Simulation summary

At the optB88-vdW level, Mg3NSb (Pm-3m) (at 2 GPa) shows an atomic volume of 17 Å³/atom.

At the GGA-PBEsol level, intermetallic CaYPt2 (Fm-3m, No. 225) shows an atomic volume of 20 Å³/atom.

Experiment gives unstrained ZnSe (P63mc) a volume of 22.39 Å³/atom (diffraction). At the PBEsol+D3(BJ) level, wurtzite zinc selenide ((10-10)-plane biaxial strain: -1.5%) shows an atomic volume of 21 Å³/atom.

At the HSE level, the cesium rubidium chloride CsRb2Cl3 (P-3m1, No. 164) shows an atomic volume of 39 Å³/atom.